| formula | space group | case | method | mean atomic volume [Å³ per atom] | lab value |
|---|---|---|---|---|---|
| rhombohedral CdSe | R-3m, no. 166 | - | rev-vdW-DF2 | 27.4 | CdSe (P63mc): volume = 28.05 Å³/atom (diffraction) |
| monoclinic Sn3Cd3Se2Te4 | Cm, no. 8 | - | rev-vdW-DF2 | 28.5 | - |
| SrCuSCl | P4/nmm | - | HSE06 | 21.3 | - |
| MgTiN2 | Pnma | - | PBEsol | 11.3 | - |
| hexagonal ZrSn2 | P6422, no. 181 | - | MACE-MPA-0 (machine-learned potential) | 23.3 | - |
| trigonal TiRuPd2Si5 | P3m1, no. 156 | - | r2SCAN | 15.8 | - |
| tetragonal BaPdPb3 | I4mm, no. 107 | - | r2SCAN | 30.1 | - |
| tetragonal InAu2Sb | P4/mmm, no. 123 | [100] axis strained uniaxially by +0.5% | PBEsol | 22.4 | - |